Calculated properties

Task: estimate the optB88-vdW result for MoN (space group P6₃/mmc).
Answer: D(EF) 0.367 states/eV per atom

Task: estimate the GGA-PBEsol result for Hf3Co3Ge2Si (space group P-6).
Answer: density of states within about 0.2 eV of the Fermi energy 0.657 states/eV per atom, spin polarization near the Fermi level 0.97 % and largest local magnetic moment (spin contribution) 0.108 μB

Q: What does GGA-PBEsol give for orthorhombic perovskite LaScO₃?
A: The maximum distance from O to its first-shell neighbors is 2.504 Å.

Measurements on Pt (Fm-3m) find a bulk modulus of 278.3 GPa (300 K).
Q: What does GGA-PBE give for Pt (space group Fm-3m)?
A: The bulk elastic modulus is 247 GPa.

Task: estimate the GGA-PBE result for ordered Mg₀.₂₅Cd₀.₂₅Zn₀.₅Te (space group Pm) (under biaxial strain of -0.75% in the (001) plane).
Answer: unit-cell parameter a 6.314 Å, b lattice parameter 4.460 Å, cell parameter along the c axis 9.098 Å, crystallographic density Dx 5.043 g/cm^3, ⟨dNN⟩ 2.708 Å and min. Zn–1NN distance 2.672 Å

Q: What does GGA-PBE give for InAl3O6 (space group R3)?
A: The crystallographic density Dx is 4.978 g/cm^3, the ⟨dNN⟩ is 1.911 Å, the unit-cell parameter a is 5.005 Å, the cell parameter along the c axis is 13.46 Å and the avg. NN distance at the In site (6 neighbors) is 2.193 Å.

Q: What does MACE-MPA-0+D3(BJ) (machine-learned potential) give for ordered In₄Ge₀.₅Si₀.₅O₈ (space group P1̄) (at 2 gigapascals)?
A: The volume is 12.9 Å³ per atom.

Task: estimate the GGA-PBE result for Ir₁₁Ni (space group P6̄m2) (at 2 gigapascals).
Answer: volume 14.2 Å³ per atom

As measured, CoSi2 (Fm-3m) has a volume of 12.87 Å³/atom (diffraction).
Task: estimate the GGA-PBEsol result for fluorite-type CoSi₂.
Answer: volume 12.5 Å³ per atom

Task: estimate the SevenNet-l3i5 (machine-learned potential) result for PtNi₃SnSi (space group P3m1).
Answer: lowest zone-centre optic mode frequency (negative when imaginary) 17.25 cm-1

Task: estimate the PBE+D3(BJ) result for Hf₂Ta₂TiSe₁₀ (space group P3m1) (under biaxial strain of +1.5% in the (0001) plane).
Answer: volume 22.6 Å³ per atom

Task: estimate the PET-OMAD-S (machine-learned potential) result for a freestanding sheet of WTe₂ (-0.5% in-plane biaxial strain).
Answer: E(ε) − E(0) 0.588 meV per atom and avg. in-plane σ2D (tension > 0) -0.542 N/m

Task: estimate the GFN1-xTB (tight binding) result for Ga₇N₂P₅ (space group R3m) (under biaxial strain of +1.5% in the (0001) plane).
Answer: volume 20.4 Å³ per atom

Q: What does GGA-PBEsol give for AgInSSe (space group Cc)?
A: The avg. NN distance at the In site (4 neighbors) is 2.544 Å.

Q: What does PET-OMAD-S (machine-learned potential) give for TaRuCoAl (space group P4mm) (+1.5% equibiaxial strain in (001), other strain components zero)?
A: The lowest zone-centre optic mode frequency (negative when imaginary) is 137.6 cm-1.

Task: estimate the rigid-ion Morse (force field) result for Mg2Zn3O5 (space group I-4m2) (+1.5% uniaxial strain along [001]).
Answer: E(ε) − E(0) 0.348 meV per atom and σ (uniaxial, tension positive) 0.659 GPa